First-principles data

2H-SnS2 [P-3m1] was studied in HSE, where its theoretical VBM–CBM gap equals 2.50 eV. Experimentally, it has a band gap of 2.28 eV (single crystal, XPS and inverse photoemission).
Within revPBE+D3, rock-salt LiCl [Fm-3m] is found to have a theoretical VBM–CBM gap of 6.96 eV. Experiment gives it a band gap of 9.5 eV (approximate, exciton absorption not clearly separated, optical absorption).
Within r2SCAN0, Rb5Li6B11O22 [C2] is found to have a lattice parameter a of 11.585 Å, a b-axis lattice constant of 7.067 Å, a c lattice constant of 13.704 Å and a crystallographic angle β of 107.06 deg.
Within r2SCAN+D4, D88 Zr5Si3 is found to have a lattice parameter a of 7.983 Å and a c lattice constant of 5.560 Å. In experiments on it, a = 7.87, c = 5.547 Å (impurity-stabilised (C, N, B or O)).
Within rVV10, monoclinic Li3NiCoMnO6 [C2] (remark: without LO-TO splitting) is found to have a top zone-centre optical mode of 566 cm-1.
wurtzite cadmium(II) sulfide [P63mc] was studied in PBE0, where its bulk modulus equals 60 GPa. Experimentally, CdS (P63mc) has a bulk modulus of 62 GPa.
cubic lithium iodide was studied in r2SCAN+rVV10, where its average volume per atom equals 26.5 Å^3/atom. In experiments on it, the volume is 27.00 Å³/atom (diffraction).
Within r2SCAN+D3, hexagonal lutetium manganite [P63cm] is found to have a Mn spin moment of 3.16 Bohr magnetons. When it is measured, the ordered moment is 3.3 μB (for Mn, 10 K, neutron powder diffraction).
rock-salt silver monobromide was studied in GGA-PBE, where its average volume per atom equals 24.9 Å^3/atom. Measurements on it find a volume of 24.07 Å³/atom (diffraction).
Within RPBE, α-ThSi2-type lanthanum disilicide is found to have a theoretical VBM–CBM gap of 0.00 eV. As measured, LaSi2 (I41/amd) has a band gap of 0 eV (tetragonal, a metal, no gap).
Within PBEsol, harmonic, on the crystal relaxed again in that, CuFeS2 [I-42d] (remark: without LO-TO splitting) is found to have a top zone-centre optical mode of 389 cm-1.
cubic Laves phase SmRh2 was studied in BEEF-vdW, with its ensemble's spread, where its ΔH_f equals -0.71 eV per atom. In the lab, SmRh2 (Fd-3m) shows a formation enthalpy of -197 kJ/mol (by direct synthesis calorimetry).